DFT results

Task: estimate the r²SCAN result for orthorhombic NiPdPtGa (Pmmm, orthorhombic).
Answer: first-neighbor distance r(Ni–Pd) 2.64 Å and first-neighbor distance r(Pt–Ga) 2.64 Å

Task: estimate the r²SCAN result for tetragonal Y7Co4InGe12 (P4/m, tetragonal).
Answer: occupation n_4d per Y atom 2.2, E_F-referenced center of mass of the occupied Y 4d partial DOS -2.74 eV, occupation n_3d per Co atom 8.0, E_F-referenced center of mass of the occupied Co 3d partial DOS -1.74 eV, occupation n_5s per In atom 1.1 and E_F-referenced center of mass of the occupied In 5s partial DOS -6.12 eV

Q: What does HSE give for triclinic Rb4PdSi2O7 (P-1, triclinic)?
A: The calculated bandgap is 4.01 eV.

Task: estimate the r²SCAN result for FeAu3 (P4/mmm).
Answer: absolute value of the spin moment μ_S at the Fe site (SOC included) 3.28 μ_B

Q: What does r²SCAN give for tetragonal SrLa3In4 (P4/mmm, tetragonal)?
A: The unscreened Drude plasma frequency ħω_p is 3.39 eV, the smallest principal value of unscreened ħω_p is 3.29 eV, the lowest plasmon energy is 10.31 eV, the −Re(ε)/Im(ε) at a wavelength of 633 nm is 0.23, the solar absorptivity of the opaque material is 40 % and the VLT (10 nm film) is 22 %.

Task: estimate the r²SCAN result for tetragonal Sc2Ti2O5Se2 (I4/mmm, tetragonal).
Answer: calculated smallest direct gap 0.59 eV

Q: What does r²SCAN give for Ca2PdAuAl4 (Amm2)?
A: The cell volume per atom is 20.1 Å³ per atom.

Task: estimate the r2SCAN+rVV10 result for triclinic TlHg2AlCl4 (P1, triclinic).
Answer: electron effective mass 0.61 m₀

Task: estimate the r²SCAN result for tetragonal PuTc2Ge2C (P4/mmm, tetragonal).
Answer: cell volume per atom 15.6 Å³ per atom

Task: estimate the r2SCAN+rVV10 result for orthorhombic Sr3Ag4Sb4 (Immm, orthorhombic) (remark: metallic, and in good metals electrons carry most of the heat).
Answer: K/G 1.81, longitudinal sound velocity v_L 3.80 km s⁻¹, transverse acoustic velocity 2.14 km s⁻¹, mean sound speed 2.38 km s⁻¹, Debye temperature 240 K and minimum lattice thermal conductivity κ_min 0.51 W/m-K

Q: What does r²SCAN give for orthorhombic ScZr2Sn (Cmcm, orthorhombic)?
A: The first-neighbor distance r(Sc–Sn) is 2.97 Å and the nearest-neighbour spacing d(Zr–Zr) is 3.03 Å.

Task: estimate the r²SCAN result for orthorhombic K2BaCu(NO2)6 (Fmmm, orthorhombic).
Answer: m_h* (∥ c) 1.4 m₀ and b-axis hole mass m_h,b 22 m₀

Task: estimate the r²SCAN result for monoclinic PtGa2Al8 (C2/m, monoclinic).
Answer: Pt 5d contribution to N(E_F) in states per eV per Pt atom 0.081, Ga 4s contribution to N(E_F) in states per eV per Ga atom 0.075, Ga 4p contribution to N(E_F) in states per eV per Ga atom 0.25 and Al 3p contribution to N(E_F) in states per eV per Al atom 0.20

Task: estimate the HSE result for rhombohedral Fr4CdNi3F12 (R-3m, rhombohedral).
Answer: calculated smallest direct gap 5.54 eV and calculated band-gap energy (incl. SOC) 5.51 eV

Q: What does r²SCAN give for Ag2AuSb (P4/mmm)?
A: The reflectance (λ = 450 nm) is 61 %, the reflectance (λ = 550 nm) is 66 %, the reflectance (λ = 633 nm) is 67 % and the reflectance (λ = 650 nm) is 66 %.

Q: What does r2SCAN+rVV10 give for C34H30N2NiO12 (P-1)?
A: The calculated bandgap is 2.02 eV.

Task: estimate the r²SCAN result for hexagonal SrAlGe (P63/mmc, hexagonal) (remark: metallic, and in good metals electrons carry most of the heat).
Answer: K/G 1.30, longitudinal sound velocity v_L 4.98 km s⁻¹, transverse acoustic velocity 3.07 km s⁻¹, mean sound speed 3.38 km s⁻¹, Debye temperature 342 K and minimum lattice thermal conductivity κ_min 0.71 W/m-K
Measurements on SrAlGe (P-6m2) find a Debye temperature of 215 K (polycrystal, calorimetric, T^3 term of normal-state low-temperature heat capacity).

Task: estimate the r²SCAN result for orthorhombic MgNi6Zn6 (Immm, orthorhombic).
Answer: ρ × λ (worst axis) 15.1 ×10⁻¹⁶ Ω m²

Task: estimate the r²SCAN result for V4Ni2P3 (Amm2).
Answer: cell volume per atom 11.9 Å³ per atom

Task: estimate the r2SCAN+rVV10 result for monoclinic LiTl2TaS4 (C2, monoclinic).
Answer: average QTAIM charge of Li 0.90 e, average QTAIM charge of Tl 0.63 e, average QTAIM charge of Ta 2.08 e and average QTAIM charge of S -1.06 e

Task: estimate the r2SCAN+rVV10 result for hexagonal TlYSe2 (P63/mmc, hexagonal).
Answer: ΔE_f -1.60 eV per atom

Q: What does r²SCAN give for tetragonal TlHfTaO6 (P42nm, tetragonal)?
A: The average QTAIM charge of Tl is 1.72 e, the average QTAIM charge of Hf is 2.76 e, the average QTAIM charge of Ta is 3.07 e and the average QTAIM charge of O is -1.26 e.

Task: estimate the r²SCAN result for YAu6Al (C2/m).
Answer: width of the hyperbolic frequency range 0.00 eV and ⟨ε_2^inter⟩ (800–2500 nm) 48

Q: What does r2SCAN+rVV10 give for La8PSe4S3 (R-3m)?
A: The unscreened Drude plasma frequency ħω_p is 3.59 eV, the smallest principal value of unscreened ħω_p is 2.89 eV, the lowest plasmon energy is 2.06 eV, the extent of the optically clear region above the plasmon energy is 0.00 eV, the −Re(ε)/Im(ε) at a wavelength of 633 nm is 0.57 and the solar absorptivity of the opaque material is 46 %.